rhombohedral CoNiCu₄ [R3̄m] was studied in DFT-PBEsol, where its atomic volume equals 13.2 Å³/atom.
Within SevenNet-0 (machine-learned potential), tetragonal GeBiSbS₄ [I4̄m2] is found to have a lowest optical phonon frequency at Γ (imaginary shown as negative) of -201.6 cm-1.
Within hybrid DFT (HSE06), orthorhombic TiSnGe₂O₈ [Cmmm] is found to have a theoretical electronic band gap of 3.55 eV.
face-centered cubic Co (non-spin-polarized) was studied in DFT (r2SCAN), where its density of states N(E) averaged over approximately E_F ± 0.4 eV equals 2.030 states/eV per atom, its direction-averaged Drude plasma frequency equals 8.194 eV, its ⟨ρλ⟩ (orientational average) equals 2.814 10⁻¹⁶ Ω m² and its total energy with respect to the ferromagnetically initialised solution equals 495.8 meV per Co atom. In experiments on Co (P63/mmc), the plasma energy is 3.97 eV (Drude fit by eye to infrared optical constants) and the product of resistivity and mean free path is 12.2 10⁻¹⁶ Ω m² (film, by Fuchs' model, Fuchs-Sondheimer fit of resistivity against thickness).
Within DFT-PBE, tetragonal Ti₅CN₄ [I4/m] is found to have an atomic volume of 9.7 Å³/atom.
Within PET-OMat-S (machine-learned potential), FeCoPtNi [Pmmm] (+2% uniaxial strain along [010]) is found to have an atomic volume of 12.5 Å³/atom.
trigonal ordered Hf₀.₅Zr₀.₅Se₂ [P3̄m1] (strained +3.6% in shear between [11̄00] and [112̄0]) was studied in PET-OMAD-S+D3(BJ) (machine-learned potential) (remark: without LO-TO splitting), where its highest-frequency Γ mode without LO–TO splitting equals 271 cm-1.
trigonal Sb₃Al₃PAs₅ [P3m1] was studied in DFT-PBE, where its atomic volume equals 28.9 Å³/atom.
NbW [Pm-3m] was studied in DFT (r2SCAN), where its density of states N(E) averaged over approximately E_F ± 0.2 eV equals 0.609 states/eV per atom and its Fermi-surface average of v_F equals 7.884 10⁵ m/s.
Within PBE+U, monoclinic Cu₂GaAlO₄ [C2/m] is found to have an atomic volume of 10.9 Å³/atom.
Within DFT-PBE, tetragonal HfTiZr₂O₈ [I4̄2m] is found to have a lowest optical phonon frequency at Γ (imaginary shown as negative) of 98.61 cm-1, a ⟨ε_∞⟩ of 5.587, a mean long-wavelength refractive index of 2.364 and a n_e − n_o of -0.166.
PbSiGe2 [R3m] (-3% uniaxial strain along [1-100], other dimensions held) was studied in LAK, where its density of states N(E) averaged over approximately E_F ± 0.2 eV equals 0.108 states/eV per atom.
Within r2SCAN+D3(BJ), trigonal In₂NSb [P3m1] (remark: doubtful) is found to have a Fermi-surface average of v_F of 4.796 10⁵ m/s.
Within DFT-PBEsol, rhombohedral Mo₆SnS₈ [R3̄] (+1.6% uniaxial strain parallel to [0001]) is found to have a lattice constant a of 9.006 Å, a c-axis lattice parameter of 11.51 Å, a volumetric mass density of 5.857 g cm⁻³, a mean nearest-neighbour (NN) spacing of 2.424 Å, a shortest bond length from Mo to its first coordination sphere of 2.383 Å and a maximum first-shell bond length around molybdenum of 2.762 Å. As measured, unstrained Mo6SnS8 (R-3) has a = 9.164, c = 11.38 Å (diffraction).
Within DFT (r2SCAN), trigonal CdZn₃S₃Te [P3m1] is found to have a lowest optical phonon frequency at Γ (imaginary shown as negative) of 37.67 cm-1.
Within DFT-PBE, cubic Ru₂P [Fm3̄m] is found to have a lowest optical phonon frequency at Γ (imaginary shown as negative) of 197.4 cm-1.
rhombohedral ScInO₃ [R3c] (in the unit cell of ScBiO₃) was studied in mBJ, where its effective mass of electrons equals 0.49 m₀.
rhombohedral CoTi₂Al [R3m] was studied in EAM (force field) (remark: doubtful: it relaxed to a cell whose proportions differ from the given one's by over 8%), where its elastic constant C44 equals 29.50 GPa, its Hill-averaged Poisson ratio equals 0.337, its longitudinal sound speed in the polycrystalline material equals 5.572 km/s, its v_t (polycrystal) equals 2.765 km/s and its Debye temperature Θ_D from the average sound velocity equals 367.5 K.
Within MACE-MPA-0 (machine-learned potential), orthorhombic InHg₃O₂ [Pmma] is found to have a maximum phonon frequency at Γ (simulation cell) of 581.5 cm-1.
NiSi2 [Fm-3m] (at 12 GPa) was studied in DFT-PBE, where its atomic volume equals 12.5 Å³/atom. When NiSi2 (Fm-3m) at ambient pressure is measured, the volume is 13.17 Å³/atom (diffraction).
Within DFT (LDA), alpha-GeTe [R3m] is found to have an E_form of -0.10 eV per atom. Experimentally, it has a formation enthalpy of -7.8 kcal/mol (298 K).
hexagonal Li₃P (+1% isotropic strain within the (0001) plane) was studied in DFT-PBEsol, where its lowest optical phonon frequency at Γ (imaginary shown as negative) equals 124.8 cm-1.
Within DFT-PBEsol, tetragonal Sr₂RuNbO₆ [I4/m] (under uniaxial strain of -3% in the [110] direction, other dimensions fixed) is found to have a mean nearest-neighbour (NN) spacing of 2.080 Å, a shortest bond length from Sr to its first coordination sphere of 2.579 Å and a maximum first-shell bond length around strontium of 3.020 Å.
rhombohedral AuIn [R3̄m] was studied in r2SCAN+rVV10 (remark: doubtful: it relaxed to a cell whose proportions differ from the given one's by over 8%), where its density of states N(E) averaged over approximately E_F ± 0.2 eV equals 0.340 states/eV per atom and its Fermi-surface average of v_F equals 13.53 10⁵ m/s.
A sheet of Bi3AsSe6 (+4.8% uniaxial strain along a shortest lattice vector) was studied in PET-MAD-S 1.6 (machine-learned potential), where its total energy per atom referenced to zero strain equals 10.47 meV per atom and its in-plane uniaxial stress (+ tensile, − compressive) equals 2.405 N/m.
Within PW91, rutile-type MgH₂ is found to have an effective mass of electrons of 0.48 m₀.
Ruddlesden–Popper Sr3Ti2O7 [I4/mmm] was studied in DFT (r2SCAN), where its lattice constant a equals 3.902 Å, its c-axis lattice parameter equals 20.34 Å, its volumetric mass density equals 5.045 g cm⁻³ and its mean nearest-neighbour (NN) spacing equals 2.111 Å. As measured, Sr3Ti2O7 (I4/mmm) has a = 3.9, c = 20.38 Å (Sr3Ti2O7 type).
Within DFT (LDA), rhombohedral ordered In₀.₅Ga₀.₅Bi [R3m] (-1.6% isotropic strain within the (0001) plane) is found to have a density of states N(E) averaged over approximately E_F ± 0.2 eV of 0.120 states/eV per atom, a total energy per atom referenced to zero strain of 4.439 meV per atom and an average in-plane stress (tensile positive) of -1.316 GPa.
tetragonal SmAuGa₃ [I4̄m2] was studied in DFT-PBE, where its volumetric mass density equals 8.960 g cm⁻³, its mean nearest-neighbour (NN) spacing equals 2.709 Å, its lattice constant a equals 4.365 Å, its c-axis lattice parameter equals 10.83 Å and its mean bond length between the Au site and its 4 nearest neighbours equals 2.629 Å.
Within DFT-PBE, orthorhombic Ho₃Fe₂Rh₂Ge₄ [Immm] is found to have an E_form of -0.63 eV per atom.
Within DFT-PBEsol, MgGaAlO4 [Imma] (-0.8% uniaxial strain along [100]) is found to have a lattice constant a of 5.732 Å, a lattice parameter b of 5.855 Å, a c-axis lattice parameter of 8.296 Å, a volumetric mass density of 4.413 g cm⁻³, a mean nearest-neighbour (NN) spacing of 1.940 Å and a shortest bond length from Al to its first coordination sphere of 1.927 Å.
Cs2AuAsBr6 [Fm-3m] (on the lattice of Cs2AuAsCl6) was studied in DFT-PBEsol, where its density of states N(E) averaged over approximately E_F ± 0.2 eV equals 0.115 states/eV per atom.